Simulation summary

Crystal & Space group & Case & Method & Remark & Result & measured \\
\hline
PdSe$_2$ & Pa$\bar{3}$ & (100)-oriented surface, 6.3 Å film & DFT (PBEsol) & - & vacuum work function 5.0 eV & PdSe2 (puckered pentagonal layered, Pbca): work function 4.88 eV (film, 20 layers, Kelvin probe force microscopy) \\
Y$_2$Sc$_2$Ga$_3$N$_7$ & Imm2 & - & DFT (PBE) & doubtful: it includes the strain energy of another functional's geometry & heat of formation -0.9 eV per atom & - \\
WO$_3$ & P4/nmm & neutral interstitial H, 32-atom cell, W-rich & DFT (PBE) & - & formation energy E$_f$ 2.5 eV & - \\
CdPbSeTe & P3m1 & (11$\bar{2}$0)-oriented surface, 6.9 Å film & LAK & - & theoretical E$_g$^dir 2.126 eV & - \\
Ta$_2$NbAl$_9$ & C2/m & (100)-oriented surface, 12.7 Å film & WC & - & average DOS within approximately ±0.2 eV of the Fermi level 0.565 states/eV per atom & - \\
CuAu-ordered AgInSe$_2$ & P$\bar{4}$m2 & - & DFT (r2SCAN) & - & V/N 28 Å³/atom & AgInSe2 (I-42d): volume 27.27 Å³/atom (diffraction) \\
rock-salt KH & - & - & PBEsol+D3 & - & V/N 22 Å³/atom & volume 23.15 Å³/atom (diffraction) \\
ordered Ga$_{0.5}$Al$_{0.5}$N & P3m1 & (11$\bar{2}$0)-oriented surface, 9.5 Å film & DFT (PBE) & - & electron affinity χ 3.6 eV & - \\
WSSe & R3m & - & DFT (PBE) & doubtful: it includes the strain energy of another functional's geometry & heat of formation -0.7 eV per atom & - \\
PdGa$_5$ & I4/mcm & - & DFT (LDA) & - & average DOS within approximately ±0.4 eV of the Fermi level 0.266 states/eV per atom & - \\
olivine-type Mg$_2$SnS$_4$ & - & - & DFT (PBE) & - & heat of formation -1.0 eV per atom & - \\
chalcopyrite CdSnP2 & I-42d & Bi substituting for Sn, 1 in 8 & DFT (r2SCAN) & - & a-axis length 5.954 Å; lattice constant c 11.68 Å; average of the 4 shortest interatomic distances from the doping site 2.688 Å; ΔV$_{atom}$/V$_{atom}$ 1.462 % & - \\
β-SbO$_2$ & C2/c & (001)-oriented surface, 9.1 Å film & DFT (r2SCAN) & - & vacuum work function 6.6 eV & - \\
WSiC$_2$ & P3m1 & P substituting for C (next to 4 Si), 1 in 16 & LAK & - & average DOS within approximately ±0.4 eV of the Fermi level 0.278 states/eV per atom & - \\
ordered Hf$_{0.5}$Ti$_{0.5}$O$_2$ & C2/m & (100)-oriented surface, 12.2 Å film & B3LYP & - & electron affinity χ 2.8 eV & - \\
Co$_3$ZnSi$_5$ & P3m1 & (11$\bar{2}$0)-oriented surface, 7.6 Å film & WC & doubtful: it includes the strain energy of another functional's geometry & E$_{surf}$ 1.9 J/m2 & - \\